First-principles data

MoNi2 (space group P6/mmm) by DFT-PBEsol => volume 12 Å3/atom
In5NiY (space group P4/mmm, tetragonal) by DFT-PBEsol => volume 22 Å3/atom
Ge7S2SeTe4 (space group R3m, rhombohedral) by DFT-r2SCAN => volume 25 Å3/atom
SnCs2F2I4 (space group I4/mmm, tetragonal) by BEEF-vdW => volume 44 Å3/atom
AgPt6Sc (space group P4/mmm, tetragonal), under biaxial strain of +1.6% in the (001) plane by r2SCAN+SOC => volume 16 Å3/atom
MgSr5Ba3 (space group Imm2, orthorhombic), under biaxial strain of +1.5% in the (010) plane by DFT-PBEsol => volume 50 Å3/atom
PdTa (space group P4/nmm, tetragonal), under biaxial strain of +3% in the (001) plane by OFR2 => volume 17 Å3/atom
K2TaBr6 (space group Fm-3m) by DFT-HSE06 (remark: doubtful: the cells may be in different spin or electronic states, so their differences needn't come from the stated change) => volume 33 Å3/atom
Pt2Ta3ZrGe4 (space group Cm, monoclinic), -0.5% uniaxial deformation along [001] by DFT-PBEsol => volume 17 Å3/atom
Ge5Si2 (space group R3m, rhombohedral), under an applied pressure of 1.5 GPa by GFN1-xTB (tight binding) => volume 23 Å3/atom
SnO2 (space group C2/m, monoclinic) by DFT-r2SCAN => volume 13 Å3/atom [measured: SnO2 (P42/mnm): volume 11.97 Å³/atom (diffraction)]
Zr3TiO8 (space group P-43m), at 2.5 GPa by DFT-HSE06 => volume 11 Å3/atom
CrSiO3 (space group Pmma, orthorhombic), parallel (FM) spin order by rev-vdW-DF2 => volume 12 Å3/atom
trilayer nickelate Ni3La4O8 by DFT-r2SCAN => volume 14 Å3/atom [measured: volume 13.72 Å³/atom (diffraction)]
L11 CuPt (space group R-3m, rhombohedral) by SevenNet-l3i5 (machine-learned potential) => volume 14 Å3/atom
PdP2F12 (space group P-1, triclinic) by r2SCAN+rVV10 => volume 12 Å3/atom
ordered CoGa0.75Al0.25 (space group R-3m, rhombohedral), under an applied pressure of 1.5 GPa by DFT-r2SCAN => volume 11 Å3/atom
InNaSe2 (space group I-42d, tetragonal) by DFT-PBEsol => volume 30 Å3/atom [measured: InNaSe2 (R-3m): volume 23.79 Å³/atom (diffraction)]
SnHf4S7Se3 (space group P3m1, trigonal) by PET-OMat-S+D3(BJ) (machine-learned potential) => volume 23 Å3/atom
GaCaAsO (space group P6_3mc, hexagonal) by DFT-PBEsol => volume 19 Å3/atom
Al2AgS4 (space group P-42m, tetragonal) by r2SCAN+D4 => volume 22 Å3/atom
MoCa2SrN4 (space group Pmn2_1, orthorhombic) by DFT-HSE06 => volume 17 Å3/atom
alpha-quartz SiO2 (space group P3221) by SCAN+rVV10 => volume 12 Å3/atom [measured: volume 12.55 Å³/atom (diffraction)]
C14H20CuF12N2O2 (space group P2/c, monoclinic), under an applied pressure of 1.5 GPa by HSE06+D3 => volume 9 Å3/atom [measured: C14H20CuF12N2O2 (P2/c) at ambient pressure: volume 10.31 Å³/atom (295 K, diffraction)]
Cu4AuLa (space group F-43m, cubic) by MACE-MPA-0 (machine-learned potential) => volume 16 Å3/atom
Au4V (space group C2/m, monoclinic), under biaxial strain of +3% in the (100) plane by MACE-MPA-0 (machine-learned potential) => volume 18 Å3/atom
B2PAs (space group I-42d, tetragonal) by GFN1-xTB (tight binding) => volume 13 Å3/atom
cubic Ca2Ge by DFT-PBEsol => volume 30 Å3/atom [measured: Ca2Ge (P63mc): volume 31.39 Å³/atom (diffraction)]
GaPu (space group I4/mmm, tetragonal) by DFT (LDA) (remark: doubtful: it relaxed to a cell whose proportions differ from the given one's by over 8%) => volume 19 Å3/atom
SnCaS2 (space group P4/nmm, tetragonal), Pmn2₁ symmetry before optimization by DFT-PBEsol => volume 23 Å3/atom
Pd6S (space group R-3m) by PET-OMat-S (machine-learned potential) => volume 15 Å3/atom
BeMg5S3Se3 (space group P3m1, trigonal) by DFT-PBEsol => volume 23 Å3/atom